Crystal	Space group	Case	Method	Remark	Top optical phonon [cm-1]	measured
LaLuGeN2O2	P3m1	-	MACE-MPA-0 (machine-learned potential)	without LO-TO splitting	951	-
hexagonal molybdenum chromium aluminum carbide (MoCr2AlC2)	P6_3/mmc	-	DFT-PBEsol	without LO-TO splitting	657	-
NaFeAs2O6	R3	-	PET-OMat-S (machine-learned potential)	not the ground state; without LO-TO splitting	740	-
orthorhombic intermetallic WRh	Pmma	-	PET-OMAD-S (machine-learned potential)	without LO-TO splitting	239	-
cubic intermetallic TiNiAgAl	F-43m	-	DFT-HSE06	without LO-TO splitting	334	-
tetragonal molybdenum tin oxide (MoSn2O6)	P4_2/mnm	-	PET-OMat-S (machine-learned potential)	without LO-TO splitting	693	-
trigonal Mo10Si6C	P-31m	-	PET-OMat-S (machine-learned potential)	without LO-TO splitting	532	-
phenanthrene (C14H10)	-	under an applied pressure of 4 GPa	rVV10	doubtful: the cell isn't fully relaxed; without LO-TO splitting	3178	C14H10 (P21) at ambient pressure: highest zone-centre phonon 3088 cm⁻¹ (295 K, Raman scattering)